| crystal | space group | case | method | remark | result | experimental value |
|---|---|---|---|---|---|---|
| PdFe | P4/mmm | lattice fixed to that of NiFe | CHGNet 0.3.0 (machine-learned potential) | - | C44 155.4 GPa; νH 0.419; longitudinal sound speed in the polycrystalline material 7.039 km/s; transverse elastic wave velocity in the polycrystal 2.634 km/s; elastic-constant Debye temperature TD 397.9 K | - |
| CdVO₃ | Cmcm | relaxed from Cmcm | B3LYP | - | maximum local spin moment 0.720 μ_B | - |
| Fe9AuSn2 | Cmmm | - | DFT (PBEsol) | - | DOS near EF (about ±0.4 eV) 0.767 states/eV per atom; near-EF spin polarization -44.77 %; maximum local spin moment 2.383 μ_B | - |
| Mn9InGa2 | P-62m | +2% biaxial strain in the (0001) plane | PET-OMat-S (machine-learned potential) | - | average volume per atom 13.2 Å³/atom | - |
| ordered Ga₀.₅In₀.₅N | P3m1 | - | GLLB-SC | - | CBM effective mass 0.08 m_e | - |
| ordered KCl₀.₅Br₀.₅ | R-3m | (0001) plane strained biaxially by -0.5% | r2SCAN meta-GGA | - | calculated lowest direct bandgap 5.214 eV | - |
| TiSi₂O₆ | C222 | - | DFT (PBEsol) | - | average volume per atom 15.7 Å³/atom | - |
| ordered W₀.₅Mo₀.₅Al₅ | P312 | (0001) plane strained biaxially by +2% | DFT (PBEsol) | - | average volume per atom 15.6 Å³/atom | - |
| thorium(IV) carbide | Fm-3m | lattice fixed to that of ThN | r2SCAN meta-GGA | - | avg. NN distance rNN 2.585 Å; mean distance d_avg of the 6 nearest atoms from the C site 2.585 Å | - |
| SiO2 | P6222 | +4.5% uniaxial strain along [1-100] | non-SCC DFTB (tight binding) | - | average volume per atom 13.2 Å³/atom | unstrained SiO2 (P6222): volume = 13.23 Å³/atom (diffraction) |
| ordered Zr₀.₄Ti₀.₆N | Immm | - | DFT (PBE) | - | calculated band gap 0.00 eV | - |
| In₄P₂AsSb | P-4m2 | (001) plane strained biaxially by -1.5% | MACE-MPA-0 (machine-learned potential) | without LO-TO splitting | highest phonon wavenumber at q = 0 (without LO–TO splitting) 305 cm^-1 | - |